r²SCAN gives Au$_{3}$Ag$_{2}$ in #12 (ε$_{biax}$ = +2.4% in the (001) plane) a volume of 18 A^3/atom.
PBEsol+D3(BJ) predicts that wurtzite MgTe has a volume of 32 A^3/atom. Experiment gives it a volume of 32.42 Å³/atom (diffraction).
LDA predicts that Sc$_{2}$GeTe$_{4}$ in #12 has a volume of 28 A^3/atom.
PET-MAD-S 1.6+D3(BJ) (machine-learned potential) gives ScInTe$_{3}$ in #11 a volume of 33 A^3/atom.